Simulation summary

Crystal  Space group  experiment  Theory  Debye-averaged speed of sound [km s⁻¹]  Maximum sound velocity over all directions [km s⁻¹]  Minimum acoustic velocity v_min over all propagation directions [km s⁻¹]  Polycrystalline acoustic impedance [MRayl]  Cahill minimum thermal conductivity κ_min at room temperature [W/m-K]
rhombohedral CoRu3Sb9Te3  R3  -  r²SCAN  3.20  5.14  2.70  37.5  0.65
monoclinic Pt2TiO6  C2/m  -  r²SCAN  2.76  7.30  1.07  47.9  1.03
behierite (tantalum orthoborate)  -  -  r²SCAN  5.08  9.15  3.41  65.0  1.61
MnGe(BO3)2  R-3  -  r2SCAN+U  4.77  9.39  3.46  35.4  1.55
chalcopyrite magnesium silicon arsenide  -  -  r²SCAN  3.31  5.90  2.23  19.8  0.71
Be2GeO4  R-3  -  r²SCAN  5.26  9.65  4.43  33.7  1.58
monoclinic CsRbAl6Ge2Sb4  Pm  -  r²SCAN  2.45  4.58  1.88  16.8  0.47
cristobalite-type boron orthophosphate  I-4  -  r²SCAN  5.34  8.10  4.13  20.6  1.50
monoclinic Cs3AlBi2  P21/c  -  r2SCAN+rVV10  1.21  2.14  0.83  10.0  0.18
orthorhombic tetraindium triselenide  Pnnm  mean speed of sound = 2.01 km/s (ultrasonic pulse-echo)  r²SCAN  1.85  3.35  1.24  16.9  0.37
triclinic PbBi6O12  P-1  -  r²SCAN  2.09  3.94  1.50  32.9  0.62
monoclinic Na2AgCu3O6  C2/m  -  r2SCAN+U  2.34  7.73  1.58  23.5  0.90